Simulation summary

When monoclinic tungsten diphosphide is calculated with GGA-PBE, the volume is 14.8 Å^3/atom. In experiments on WP2 (C2/m), the volume is 14.60 Å³/atom (diffraction).

When L12 Fe$_3$Pt (biaxially strained by -1% in the (001) plane) is calculated with r²SCAN, the magnetization M is 2.36 μ_B/atom. Experiment gives unstrained Fe3Pt (Cu3Au (L1_2) type, ordered, Pm-3m) a saturation moment per atom of 2.2 μB (extrapolated to 0 K, magnetization).